{"compound": "Zn6Sn3P8", "space_group": "P-4m2", "method": "r2SCAN", "cell volume per atom [Å^3/atom]": 21.3}
{"compound": "Nb4N5", "space_group": "I4/m", "method": "r2SCAN", "cell volume per atom [Å^3/atom]": 11.2, "observed": "volume 11.28 Å³/atom (diffraction)"}
{"compound": "CdBeGeO4", "space_group": "Pnma", "method": "HSE06", "cell volume per atom [Å^3/atom]": 10.5}
{"compound": "LiNbO3-type manganese titanate", "method": "r²SCAN+U", "cell volume per atom [Å^3/atom]": 10.8, "observed": "MnTiO3 (R-3): volume 10.89 Å³/atom (diffraction)"}
{"compound": "BaPd5Sb4", "space_group": "P4/n", "method": "r2SCAN", "cell volume per atom [Å^3/atom]": 24.3}
{"compound": "Be3WN4", "space_group": "P-43m", "method": "r2SCAN", "cell volume per atom [Å^3/atom]": 8.9}
{"compound": "Y2NF3", "space_group": "P-4m2", "method": "r2SCAN", "cell volume per atom [Å^3/atom]": 13.7}
{"compound": "Fe8Co7Ni", "space_group": "R3m", "method": "r2SCAN", "cell volume per atom [Å^3/atom]": 11.4}
{"compound": "YScTe2SeS", "space_group": "P1", "method": "r2SCAN", "cell volume per atom [Å^3/atom]": 27.0}